DFT results

Compound	Space group	Case	Functional	Remark	Result	measured
tetragonal ordered CaZr0.5Ti0.5O3	P4/mmm	-	rigid-ion Morse (force field)	-	lowest optical phonon at the zone centre (negative if imaginary) -36.35 cm⁻¹	-
orthorhombic NbW5	Cmmm	at p = 3 GPa	rVV10	-	density of states within about 0.2 eV of the Fermi level 0.408 states/eV per atom	-
cubic K2AgSbCl6	-	-	PBEsol	-	lowest optical phonon at the zone centre (negative if imaginary) -60.72 cm⁻¹	-
orthorhombic ordered W0.5Mo0.5	Ama2	+3.6% biaxial strain in (010), no Poisson relaxation	EAM (force field)	-	energy relative to the unstrained cell 83.24 meV/atom; mean in-plane stress, positive in tension 21.24 GPa	-
tetragonal Ti2Au	I4/mmm	at p = 1.5 GPa	PBEsol	-	volume 16.5 Å³ per atom	-
tetragonal Ag2HgI4	-	+2.4% biaxial strain in (001), no Poisson relaxation	PBE	-	energy relative to the unstrained cell 3.300 meV/atom; mean in-plane stress, positive in tension 0.506 GPa	-
rhombohedral ordered Cd0.4Zn0.6S	R3m	-	revTPSS	-	theoretical band gap 1.61 eV	-
hexagonal Sc2AgTiN4	P-6m2	-	LDA	doubtful: it includes the strain energy of another functional's geometry	formation energy -1.32 eV per atom	-
rock-salt TiO	-	-	SCAN	-	density of states within about 0.2 eV of the Fermi level 0.591 states/eV per atom; mean Fermi velocity 5.937 10⁵ m/s	-
LaBiAl2O6	P42/mcm	-3% biaxial strain in the (001) plane	r²SCAN+D3(BJ)	-	volume 10.3 Å³ per atom	-
Hf2ZrSe6	P-3m1	-	HSE06	-	theoretical smallest direct gap 1.715 eV	-
Mg2CdZnO4	P3m1	P3m1 order with 30% unlike pairs	PBEsol	-	formation energy -1.95 eV per atom	-
rhombohedral Te3MoO12	R-3	+1% biaxial strain in (0001), no Poisson relaxation	PBE	-	mean distance to the nearest neighbour 1.931 Å; shortest distance from Mo to its first shell of neighbours 1.911 Å; longest distance from Mo to its first shell of neighbours 1.911 Å	-
Sb	Pm-3m	-	PBE	-	density 6.685 g/cm³; mean distance to the nearest neighbour 3.116 Å; lattice constant a 3.116 Å; shortest distance from Sb to another atom 3.116 Å	a = 3.16 Å (diffraction); Sb (α, R-3m): density = 6684 kg/m³ (293 K)
NaCl-type SnS	-	-	PBEsol	-	shear modulus (Hill average) 32.59 GPa; Young's modulus (Hill average) 83.05 GPa; elastic constant C11 154.3 GPa; elastic constant C12 14.78 GPa; elastic constant C44 18.49 GPa; Poisson's ratio (Hill average) 0.274	SnS (Pnma): shear modulus = 23.11 GPa (polycrystal, 97% dense, ultrasonic speeds), Young's modulus = 39.6 GPa (ultrasonic pulse echo), Poisson's ratio = 0.251 (polycrystal, 97% dense, ultrasonic longitudinal and transverse speeds)
rhombohedral ZrSiC2	R3m	+4.5% biaxial strain in (0001), no Poisson relaxation	GW (G0W0@PBEsol)	-	theoretical band gap 1.59 eV	-